Calculated properties

Task: estimate the BLYP result for ferroelectric lithium metatantalate [#161].
Answer: cell volume per atom 11.2 Å³/atom
Experiment gives it a volume of 10.57 Å³/atom (293 K, diffraction).

Q: What does GGA-PBEsol give for B2 PdAl?
A: The cell volume per atom is 14.1 Å³/atom.

Task: estimate the PET-MAD-S 1.6 (machine-learned potential) result for orthorhombic zinc silicon nitride.
Answer: cell volume per atom 10.3 Å³/atom

Q: What does PET-OMAD-S (machine-learned potential) give for Ti3Pb [#194]?
A: The cell volume per atom is 17.9 Å³/atom.

Task: estimate the GGA-PBE result for Ba3Pb2SnO9 [Cmmm] (at 10 GPa).
Answer: cell volume per atom 14.7 Å³/atom

Q: What does r²SCAN give for CuAlMo2Se8 [P2]?
A: The cell volume per atom is 20.5 Å³/atom.

Task: estimate the PET-OMAD-S (machine-learned potential) result for indium monoiodide (InI) [#225].
Answer: cell volume per atom 39.0 Å³/atom
As measured, InI (Cmcm) has a volume of 37.35 Å³/atom (diffraction).

Q: What does DFT-LDA give for lithium indate (LiInO2) [#129] ((001)-plane biaxial strain: -1.5%)?
A: The cell volume per atom is 11.0 Å³/atom.

Task: estimate the GGA-PBE result for platinum (Pt).
Answer: cell volume per atom 15.6 Å³/atom
Experiment gives it a volume of 15.09 Å³/atom (diffraction).

Q: What does GGA-PBEsol give for cubic germanium(II) telluride?
A: The cell volume per atom is 25.6 Å³/atom.
In experiments on it, the volume is 27.16 Å³/atom (diffraction).

Task: estimate the PBE+D4 result for CsTlBr3 [#221] (-1.5% axial strain in the [110] direction).
Answer: cell volume per atom 39.4 Å³/atom

Q: What does GGA-PBE give for LaScAl2O6 [I-42m]?
A: The cell volume per atom is 10.4 Å³/atom.

Q: What does GGA-PBEsol give for MgCdCu2O4 [#156]?
A: The cell volume per atom is 12.0 Å³/atom.

Task: estimate the PBE+D3 result for In3SbBi2 [#25].
Answer: cell volume per atom 30.5 Å³/atom

Task: estimate the GGA-PBE result for Sr2ZrTiO6 [#38] (input geometry with Cm symmetry).
Answer: cell volume per atom 13.6 Å³/atom

Q: What does MACE-MPA-0 (machine-learned potential) give for Mg7Nb [#225]?
A: The cell volume per atom is 21.4 Å³/atom.